1. rhombohedral KNbO3 (R3m): PBE bulk modulus 100 GPa [measured: KNbO3 (Amm2): bulk modulus 142 GPa (high-pressure X-ray diffraction)]
2. Li2 O6 P1 Ta1 (R-3): MACE-MPA-0+D3(BJ) (machine-learned potential) bulk modulus 180 GPa
3. magnesium cadmium oxide MgCd4O5 (R3m): MACE-MPA-0 (machine-learned potential) bulk modulus 92 GPa
4. lead strontium titanium oxide PbSrTi2O6 (Fm-3m): LDA bulk modulus 203 GPa
5. niobium mononitride (NbN) (I41md): PET-OMAD-S (machine-learned potential) bulk modulus 294 GPa [measured: NbN (hexagonal epsilon-NbN, P63/mmc): bulk modulus 373.3 GPa (ceramic, 300 K, ultrasonic interferometry)]
6. AgGaCl4 (C2/m): MACE-MPA-0+D3(BJ) (machine-learned potential) bulk modulus 19 GPa
7. Cu2GaAlO4 (P-3m1): PBEsol bulk modulus 174 GPa
8. hcp Ag (P63/mmc): SCC-DFTB (tight binding) bulk modulus 106 GPa [measured: Ag (Fm-3m): bulk modulus 100.7 GPa (300 K)]
9. CdHgSeTe (P3m1): PET-OMat-S (machine-learned potential) bulk modulus 37 GPa
10. Ge1 O4 Si1 (F-43m): LDA bulk modulus 134 GPa
11. W5Mo2 (Fmmm): PBE bulk modulus 291 GPa
12. Ga4 P1 Sb3 (P-43m): PBEsol bulk modulus 58 GPa
13. C1 Si7 (Amm2): PBEsol bulk modulus 102 GPa
14. SrBaO2 (R-3m), at 4 GPa: PET-MAD-S 1.6 (machine-learned potential) bulk modulus 97 GPa
15. scandium gallium carbide Sc3GaC (Pm-3m): PBE bulk modulus 101 GPa
16. As1 Ga3 N1 P1 (Cm): PET-MAD-S 1.6 (machine-learned potential) bulk modulus 95 GPa
17. aluminum tantalum carbide AlTaC2 (P4/mmm): PBEsol bulk modulus 272 GPa
18. Fe2CoPd2 intermetallic (I4mm): PET-OMat-S (machine-learned potential) bulk modulus 156 GPa
19. ReO3-type aluminium fluoride: PBE bulk modulus 124 GPa [measured: AlF3 (R-3c): bulk modulus 53.06 GPa (powder, 295 K, diamond-anvil X-ray diffraction)]
20. half-Heusler TiNiSn (F-43m): MACE-MPA-0+D3(BJ) (machine-learned potential) bulk modulus 143 GPa [measured: bulk modulus 124.9 GPa]
21. rutile titania (P42/mnm): PET-OMAD-S (machine-learned potential) bulk modulus 218 GPa [measured: bulk modulus 213.6 GPa (rutile, single crystal, 298 K, isothermal, ultrasonic)]
22. NaCl-type gallium(III) arsenide: GFN1-xTB (tight binding) bulk modulus 68 GPa [measured: GaAs (F-43m): bulk modulus 75.4 GPa (298 K, adiabatic)]
23. Cs2RbGe3I9 (P-3m1): PBE bulk modulus 18 GPa
24. Ge1 Te2 Zn1 (P4/mmm): PET-OMat-S (machine-learned potential) bulk modulus 46 GPa